Calculated properties

## quartz-type boron phosphate, +3% equibiaxial strain in (0001), other strain components zero
PBEsol results
mean nearest-neighbour distance: 1.483 Å
shortest center-to-vertex distance in the B coordination polyhedron: 1.472 Å
longest B bond length in the first coordination shell: 1.472 Å

## SrZr3O6 in R32, keeping the SrTi3O6 lattice
revPBE results
calculated VBM–CBM gap: 0.00 eV

## niobium nitride in P63/mmc, keeping the ZrN lattice
PW91 results
density of states N(E) averaged over approximately E_F ± 0.2 eV: 0.339 states/eV per atom

## PbSnSSe in R3m, +4.5% shear strain between [1-100] and [0001]
PBE results
mean nearest-neighbour distance: 2.878 Å
shortest center-to-vertex distance in the S coordination polyhedron: 2.842 Å
longest S bond length in the first coordination shell: 3.142 Å

## spinel Y2CdS4 in Fd-3m
MACE-MPA-0 (machine-learned potential) results
E_form: -1.68 eV per atom

## Al5P2As2Sb in I-4m2
LDA results
lowest zone-center optical phonon frequency (negative if imaginary): 59.60 1/cm

## thallium bromide, sheet
PET-MAD-S 1.6 (machine-learned potential) results
lowest zone-center optical phonon frequency (negative if imaginary): 22.85 1/cm

## Er2CoNi6As4 in Pmn21
PBE results
E_form: -0.64 eV per atom

## CuPt-ordered In2AsSb
PET-OMat-S (machine-learned potential) results
remark: without LO-TO splitting
ω_max(Γ): 191 1/cm

## delafossite copper indium oxide in R-3m
PBEsol results
cell parameter a: 3.309 Å
cell length c: 17.26 Å
crystal density: 6.404 g/cm^3
mean nearest-neighbour distance: 1.910 Å
shortest center-to-vertex distance in the In coordination polyhedron: 2.183 Å
longest In bond length in the first coordination shell: 2.183 Å
experimental value: a = 3.292, c = 17.388 Å (diffraction)

## RbRu2Ge2 in Fddd, -2% equibiaxial strain in (100)
PET-MAD-S 1.6 (machine-learned potential) results
volume: 21.4 Å3/atom

## TaTi2Al6 in C222, at 10 GPa
LAK results
remark: doubtful: the average over energy may be far from the value at the Fermi level itself, and can even change the other way
density of states N(E) averaged over approximately E_F ± 0.2 eV: 0.939 states/eV per atom

## cubic Sc2O3 in Ia-3
PBE results
crystal density: 3.761 g/cm^3
mean nearest-neighbour distance: 2.104 Å
cell parameter a: 9.914 Å
average distance from the Sc site to its 6 nearest neighbors: 2.136 Å
experimental value: density = 3.864 g/cm³ (cubic, 298 K), a = 9.845 Å (cubic)

## Pb2TiSnO6 in I4mm
PBE results
calculated VBM–CBM gap: 2.51 eV

## TiMoN2 in R-3m
r2SCAN results
density of states N(E) averaged over approximately E_F ± 0.2 eV: 0.527 states/eV per atom
⟨v_F⟩: 5.424 10⁵ m/s

## Al8Te2Se3S3 in P3m1
PET-OMat-S+D3(BJ) (machine-learned potential) results
G_Hill: 19.41 GPa
E_Hill: 48.19 GPa
C11: 91.12 GPa
C12: 21.67 GPa
C13: 9.97 GPa
C33: 39.81 GPa